Simulation summary

Ag2Br6GeSn (R3, no. 146), uniaxial strain ε = -4.5% along [0001]
functional: r2SCAN+SOC
calculated lowest direct band-gap energy E_dir: 2.858 eV

stannite Ag2Se4SiZn
functional: HSE
calculated lowest direct band-gap energy E_dir: 1.494 eV

Be3CdSeTe3 (R3m, no. 160), in the unit cell of Be3ZnSeTe3
functional: TM
calculated lowest direct band-gap energy E_dir: 1.184 eV

AuBi3Cu2Sr6 (Immm, no. 71)
functional: LDA
calculated lowest direct band-gap energy E_dir: 0.199 eV

Cu2LaLuO2Se2 (P4mm, no. 99)
functional: HSE
calculated lowest direct band-gap energy E_dir: 2.129 eV

CaBi2SnO6 (R3), +1% uniaxial strain along [11-20], other dimensions held
functional: HSE
calculated lowest direct band-gap energy E_dir: 4.421 eV

MgCd3SeSTe2 (Pm)
functional: r²SCAN
calculated lowest direct band-gap energy E_dir: 1.226 eV

Mg2InAl3O8 (R-3m)
functional: r2SCAN+D3(BJ)-ATM
calculated lowest direct band-gap energy E_dir: 4.450 eV

CdHgMg2Se4 (Pm, no. 6)
functional: r²SCAN
calculated lowest direct band-gap energy E_dir: 1.264 eV

Zr2TiS3H3I3 (Cm), on the lattice of Zr2TiS3H3Br3
functional: LDA
calculated lowest direct band-gap energy E_dir: 1.463 eV

Ge4SiSn (Imm2, no. 44), pressurized to 3 GPa
functional: HSE12s
calculated lowest direct band-gap energy E_dir: 0.689 eV

O12Sc5WY (P1, no. 1), biaxial ε_∥ = +2%, (001) plane
functional: DD-r2SCANH
calculated lowest direct band-gap energy E_dir: 5.443 eV

B2C8HgP8 (P-3m1, no. 164)
functional: rVV10
calculated lowest direct band-gap energy E_dir: 0.593 eV

AgCl4Li3 (R3m, no. 160), biaxial ε_∥ = +2%, (0001) plane
functional: HSE
calculated lowest direct band-gap energy E_dir: 4.209 eV

sodium diselenide (P63/mmc, no. 194)
functional: r²SCAN
calculated lowest direct band-gap energy E_dir: 0.844 eV

I6LuSb (C2, no. 5), biaxial ε_∥ = +2%, (001) plane
functional: optB88-vdW
calculated lowest direct band-gap energy E_dir: 2.409 eV

Al3PAsSb (C222), -3% uniaxial strain along [010]
functional: evGW0@r2SCAN
calculated lowest direct band-gap energy E_dir: 1.882 eV

AlB2N3 (I-4m2, no. 119), pressurized to 3 GPa
functional: GGA-PBEsol
calculated lowest direct band-gap energy E_dir: 3.438 eV

BiLi2O6Ta (R3, no. 146), biaxial ε_∥ = +1%, (0001) plane
functional: HSE
calculated lowest direct band-gap energy E_dir: 3.208 eV

AsBGaN (Pmc21, no. 26), in the unit cell of GaBNP
functional: r²SCAN
calculated lowest direct band-gap energy E_dir: 0.441 eV

Be2Se3TeZn2 (Pm, no. 6), biaxial ε_∥ = -1%, (100) plane
functional: HSE
calculated lowest direct band-gap energy E_dir: 2.329 eV
strain energy per atom: 2.045 meV atom⁻¹
average in-plane stress (tensile positive): -1.493 GPa

magnesium silicon nitride (I-42d, no. 122), in the unit cell of CdSiN2
functional: MS0
calculated lowest direct band-gap energy E_dir: 4.151 eV
experiment: MgSiN2 (Pna21): smallest direct gap 6.35 eV (film, optical transmittance)

bismuth stannate (C2/m, no. 12)
functional: B3PW91
calculated lowest direct band-gap energy E_dir: 3.377 eV

LaO10Pd4Y3 (Pm, no. 6), biaxial ε_∥ = -2.4%, (001) plane
functional: HSE
calculated lowest direct band-gap energy E_dir: 3.165 eV